First-principles data

Formula; Symmetry; Case; experiment; Functional; Result
AsB8N2P3Sb2; C2; -; -; evGW0@PBEsol; "absorption edge at α = 10 μm⁻¹ 3.224 eV; optical reflectance for 589 nm light 29.39 %; index of refraction n for 589 nm light 3.368; extinction coefficient κ (λ = 589 nm) 0.001; index of refraction n for 193 nm light 2.896; extinction coefficient κ (λ = 193 nm) 2.925"
B3O15P3PbSr2; C2; +3% axial strain in the [100] direction; -; DFT (LDA); theoretical min. direct gap 4.891 eV
NNbZr3; Pm-3m; -; -; revTPSS; volume per atom 18.0 Å³/atom
C10H10I2CdN6O2; P-1; -; -; G0W0+BSE; "ground-state direct-exciton binding energy 1.263 eV; n_BSE(589 nm) 1.866"
BiCa2O6Sb; R-3; -; -; DFT (r2SCAN); volume per atom 14.1 Å³/atom
C2PtU2; I4/mmm; -; -; HISS; magnetic moment per atom 0.78 μB per atom
As5B6Sb; Pm; under biaxial strain of -1% in the (100) plane; -; hybrid DFT (HSE06); electron effective mass m* 0.28 m₀
HfSe2; Pnma; -; HfSe2 (1T, P-3m1): smallest direct gap 2.02 eV (reflectivity); B3LYP; theoretical min. direct gap 1.332 eV
Ba2Mg2Sb3; C2/m; -; -; rMS-RPBEl; harmonic mean of the directional hole effective masses 0.422 m₀
Au3BaSi; P4/nmm; -; -; SevenNet-0 (machine-learned potential); "single-crystal elastic constant C44 17.65 GPa; ν (Hill average) 0.383; speed of sound (longitudinal, polycrystalline) 2.834 km/s; isotropic aggregate V_S 1.235 km/s; Θ_D (elastic) 143.9 K"
CNVW; P3m1; -1.6% axial strain in the [1-100] direction; -; DFT (r2SCAN); "a-axis length 2.913 Å; cell length c 10.38 Å; density 11.27 g cm⁻³; average nearest-neighbor distance 2.079 Å; shortest bond length from V to its first coordination sphere 2.004 Å; maximum distance from V to its first-shell neighbors 2.168 Å"
LaLuSb2; P4/mmm; -; -; DFT (LDA); average DOS within approximately ±0.2 eV of the Fermi level 0.131 states/eV per atom
Cd3Mg3S4Se2; C2/m; -; -; N12-SX; theoretical bandgap 1.80 eV
Ga; Im-3m; -; Ga (Cmce): density 5.907 g/cm³ (at STP); DFT (r2SCAN); "density 6.377 g cm⁻³; average nearest-neighbor distance 2.868 Å; a-axis length 3.311 Å; shortest interatomic distance involving Ga 2.868 Å"
Cd3SSnTe3; P3m1; under biaxial strain of +0.8% in the (11-20) plane; -; DFT-PBEsol; volume per atom 33.1 Å³/atom
CaRhO3; Cmcm; -; -; hybrid DFT (HSE06); largest local spin magnetic moment μ_spin 0.653 Bohr magnetons